Compound & Space group & Case & Method & Remark & Result & measured \\
\hline
rhombohedral CuInI4 & R-3m, #166 & (0001)-plane biaxial strain: -3% & PBE+D3(BJ) & - & theoretical band-gap energy 0.0 eV & - \\
In2PAs & P3m1 & - & DFT (PBEsol) & - & volume 27 Å^3/atom & - \\
rhombohedral AlInPAs & R3m, #160 & (11-20)-plane biaxial strain: +1.6% & HSEsol & doubtful: it includes the strain energy of another functional's geometry & strain energy per atom 17.64 meV per atom & - \\
In3GaAl2P6 & P3m1 & - & SCAN & doubtful: it includes the strain energy of another functional's geometry & ΔHf -0.5 eV atom⁻¹ & - \\
cubic antiperovskite Ca3NAs & - & - & HSE06@PBE & - & theoretical band-gap energy 1.8 eV & - \\
orthorhombic GeSnO3 & Amm2, #38 & - & r2SCAN meta-GGA & - & theoretical band-gap energy 1.5 eV & - \\
trigonal MnRuCo2Sn2 & P-3m1, #164 & - & PET-OMat-S (machine-learned potential) & - & G_VRH 64.27 GPa; aggregate Young's modulus Y (VRH) 170.1 GPa; elastic stiffness c11 273.6 GPa; elastic stiffness c12 114.4 GPa; elastic stiffness c13 109.0 GPa; elastic stiffness c33 237.6 GPa & - \\
NbWMoSi6 & Fmm2 & - & WC & - & theoretical band-gap energy 0.0 eV & - \\
monoclinic PtNi3Si4 & Pm, #6 & - & r2SCAN meta-GGA & - & volume 13 Å^3/atom & - \\
monoclinic Co2GeSi & P21, #4 & - & DFT (PBEsol) & - & distance from silicon to the closest atom in its first coordination shell 2.305 Å; largest Si–ligand distance in the first coordination shell 2.804 Å & - \\
orthorhombic Mg3ZnO4 & Cmmm, #65 & - & DFT (PBE) & - & theoretical band-gap energy 3.2 eV & - \\
tetragonal Nb3RuCN2 & I4mm, #107 & under an applied pressure of 4 GPa & DFT (PBEsol) & - & volume 11 Å^3/atom & - \\
Ge & Ia-3 & - & DFT (PBEsol) & - & ρ 5.786 g cm⁻³; mean nearest-neighbour distance 2.453 Å; a-axis lattice constant 6.935 Å; minimum distance from Ge to any other atom 2.453 Å & density 5846 kg/m³ (δ, cubic, metastable, decompressed from high pressure), a = 6.932 Å \\
trigonal InGaAlN3 & P3m1, #156 & - & DFT (PBE) & - & softest optical mode frequency at q = 0 (negative if unstable) 114.8 cm^-1; ε∞ (isotropic average) 7.963; polarization-averaged long-wavelength refractive index 2.822 & - \\
CuAu-ordered Ga2PAs & P-4m2, #115 & - & DFT (PBE) & doubtful & static k value 15 & - \\
antiperovskite Co3InN & - & - & rSCAN & - & net magnetization 0.7 μB per atom & - \\
antifluorite Na2O & - & +4.5% shear, axes [001] and [110] & DFT-LDA & doubtful & harmonic mean of the directional hole effective masses 1.375 m_0 & - \\
cubic BaSrZrSnO6 & F-43m, #216 & (001)-plane biaxial strain: +1.6% & DFT-LDA & - & theoretical band-gap energy 4.0 eV & - \\
InGaSSe & P3m1 & +3.6% biaxial strain in the (0001) plane & MACE-MPA-0+D3(BJ) (machine-learned potential) & - & softest optical mode frequency at q = 0 (negative if unstable) 20.91 cm^-1 & - \\
Hf2AlC MAX phase & P63/mmc & - & MACE-MPA-0 (machine-learned potential) & - & K0 146 GPa & - \\
orthorhombic BiIn3Se2Te4 & Imm2, #44 & - & DFT (PBEsol) & - & volume 28 Å^3/atom & - \\
gupeiite (Fe3Si) & - & - & SevenNet-l3i5 (machine-learned potential) & - & ΔHf -0.4 eV atom⁻¹ & formation enthalpy -94.13 kJ/mol \\
Zn2SiO4 phase II & - & +3.6% [001] uniaxial strain & HSE06@PBE & - & theoretical Eg^dir 4.702 eV & unstrained Zn2SiO4 (willemite, R-3): band gap 5.4 eV \\
monoclinic Ti3PdSi4 & Pm, #6 & (001)-plane biaxial strain: +2% & r2SCAN meta-GGA & - & volume 15 Å^3/atom & - \\